| Formula | Symmetry | Case | measured | Theory | Result |
|---|---|---|---|---|---|
| rutile SnO2 | P42/mnm | -0.75% uniaxial strain along [100] | unstrained SnO2 (P42/mnm): volume = 11.92 Å³/atom (diffraction) | DFT-r2SCAN | atomic volume 12.1 Å3/atom |
| Mn3Ni8Pt | C2/m, monoclinic | - | - | MACE-MPA-0 (machine-learned potential) | atomic volume 11.9 Å3/atom |
| Al2BrP | R3m, rhombohedral | - | - | PBE+D3(BJ) | atomic volume 25.6 Å3/atom |
| tetragonal BaTiO3 | P4mm | +0.8% biaxial strain in the (110) plane | unstrained BaTiO3 (tetragonal, P4mm): smallest direct gap = 3.05 eV (single crystal, 298 K, from k^2 extrapolation, optical absorption edge) | PBEsol0 | calculated smallest direct gap 4.320 eV |
| H6KLaZn | P3m1, trigonal | sheared by +4.5% between the [0001] and [1-100] axes | - | GW (G0W0 from PBE) | calculated energy band gap 3.11 eV |
| CdO3Sn | Cm, monoclinic | - | - | MACE-MPA-0 (machine-learned potential) | formation enthalpy -1.47 eV per atom |
| N2NbTa | Imm2, orthorhombic | -3% (100) biaxial strain | - | PET-OMAD-S (machine-learned potential) | strain-induced change in total energy 42.74 meV atom⁻¹; half-trace of the in-plane stress tensor (compression negative) -22.17 GPa |
| GaInP2 | P3m1, trigonal | - | Ga0.5In0.5P (alloy, F-43m): band gap = 1.9 eV (298 K, direct, random alloy (disordered Ga/In)) | DFT-HSE06 | calculated smallest direct gap 1.359 eV |